[MS1] Bi3Te4, ultrathin sheet (remark: doubtful): DOS near E_F (about ±0.4 eV) = 0.411 states/eV per atom
[r²SCAN] Pb4Cd2Se5Te (10-10) surface [No. 164], 11.0 Å thick film: IP = 5.30 eV
[r²SCAN] ThIr2Ge2 [P4/nmm], neutral Th vacancy, 40-atom cell: average outward relaxation of the first-neighbor shell around the defect = -0.018 angstrom, largest displacement of a host atom = 0.113 angstrom
[HSE] Li2BaCaP2 [No. 164]: calculated lowest direct bandgap = 1.724 eV, directional harmonic mean hole mass ⟨1/m_h*⟩⁻¹ = 0.268 m_e
[HISS] RbBe2F5 [No. 5], neutral Be vacancy, 32-atom simulation cell: calculated widest gap in the density of states around E_F = 6.394 eV, calculated E_LUMO − E_HOMO = 6.394 eV
[LAK] MgTl2SiSe4 (100) surface [No. 121], 7.9 Å thick film: EA = 4.65 eV
[r2SCAN+rVV10] 1T-tantalum disulfide [No. 164], Cr-for-Ta substitution, dopant: Cr, 25%: unit cell dimension a = 3.385 angstrom, cell length c = 5.881 angstrom, ⟨d_NN⟩ (dopant site, 6-fold coordination) = 2.409 angstrom, change in average atomic volume = -0.069 %
[PET-OMat-S (machine-learned potential)] Sr2Ir2CuSi3 [No. 38]: lowest optical phonon frequency at Γ (imaginary shown as negative) = 91.74 cm-1
[HSE] strontium dialuminate [No. 15], Hf-for-Al substitution (site 2 of 2), 1 out of 8 (remark: doubtful): substitutional energy = 1.95 eV
[PBEsol+DMFT] Ru3Co2Ni (11-20) surface [No. 156], 3.9 Å thick film: maximum PM-phase persistent d-shell moment = 1.488 μB, largest unscreened (instantaneous) d-shell local moment = 1.835 μB, quasi-particle mass in units of the bare band mass = 3.198
[HSE] Pd11In5 [P2/m], neutral Pd vacancy (site 6 of 7), 32-atom cell: DOS near E_F (about ±0.4 eV) = 0.222 states/eV per atom
[rVV10] CoI3 [No. 12], ultrathin sheet, layer number N = 1: cleavage energy = 0.33 J/m²
[r2SCAN+SOC] Ta5Te2, Sb-for-Ta substitution (next to 13 Ta and 1 Te) in a sheet, 1 out of 20: DOS near E_F (about ±0.4 eV) = 0.562 states/eV per atom
[r²SCAN] PdNiIn2 [No. 225]: unit cell dimension a = 6.399 angstrom, mass per unit volume = 10.01 g/cm³, average distance from each atom to its closest neighbor = 2.771 angstrom, smallest interatomic separation = 2.771 angstrom
[LDA (VWN)] L12 TmPt3 (111) surface, 4.7 Å thick film: calculated E_g = 0.00 eV
[r2SCAN+SOC] Y2Al3Si2 [C2/m], Hf substituting for Y, 1 in 8 (remark: doubtful: it includes the strain energy of another functional's geometry): substitutional energy = 0.69 eV
[r²SCAN] ZrZn3 [No. 221], neutral Zn vacancy, 32-atom simulation cell: DOS near E_F (about ±0.4 eV) = 0.566 states/eV per atom
[HSE] Pt5In3 [No. 55]: V/N = 16.8 A^3/atom
[HSE12s] V5W4Cr (110) surface [No. 123], 4.3 Å thick film: DOS near E_F (about ±0.2 eV) = 1.131 states/eV per atom
[DFT-LDA] Zn3S2Se [No. 156], neutral Zn vacancy (next to 4 S), 24-atom simulation cell (remark: doubtful: the moment doesn't fit the electron count, so bands are partly filled on this k-mesh): M_tot per cell = 0.686 μB, maximum site-projected spin moment = 0.139 μB
[r²SCAN] Fe7Co [No. 225]: net spin moment = 2.67 Bohr magnetons per atom
[r2SCAN+rVV10+SOC] ZrNbAlC (11-20) surface [No. 164], 8.0 Å thick film: workfunction = 3.25 eV
[r²SCAN] Sc7Co2Se2 (010) surface [No. 44], 20.7 Å thick film: DOS near E_F (about ±0.2 eV) = 0.825 states/eV per atom
[r²SCAN] CdHg3Se2Te2 (11-20) surface [No. 160], 11.2 Å thick film: IP = 5.33 eV
[r2SCAN+SOC] VWMoRu [No. 216]: DOS near E_F (about ±0.2 eV) = 0.907 states/eV per atom, average electron speed at the Fermi level = 3.415 10⁵ m/s
[r2SCAN+rVV10] Sc4Co2Au (0001) surface [No. 166], 21.3 Å thick film: calculated E_g = 0.00 eV
[r²SCAN] MoIr3 [No. 194], Sb-for-Mo substitution, 1 out of 6: unit cell dimension a = 5.518 angstrom, cell length c = 4.416 angstrom, ⟨d_NN⟩ (dopant site, 12-fold coordination) = 2.787 angstrom, change in average atomic volume = 1.247 %
[r2SCAN+rVV10] TaSn3Te5SSe2 [No. 6]: DOS near E_F (about ±0.4 eV) = 0.348 states/eV per atom, mixing enthalpy with respect to Pm TaSn3S6Se2 and Pm TaSn3Te6Se2 = -3.252 meV atom⁻¹
[SOGGA] CoTi2Ge2 (100) surface [No. 127], 12.1 Å thick film (remark: doubtful: it includes the strain energy of another functional's geometry): γ_surf = 2.20 J/m²
[rev-vdW-DF2] lead hafnate (110) surface [No. 12], 11.2 Å thick film: calculated lowest direct bandgap = 2.842 eV; vs observed: bulk PbHfO3 (perovskite, Pbam): band gap = 3.4 eV (optical measurement)
[r2SCAN+rVV10] Zr2Sn (100) surface [No. 129], 4.1 Å thick film: DOS near E_F (about ±0.2 eV) = 1.206 states/eV per atom
[GGA-PBEsol] In2MnZr2S6 [No. 12], neutral Zr vacancy, 33-atom simulation cell (remark: not the ground state): M_tot per cell = 11 μB, maximum site-projected spin moment = 3.377 μB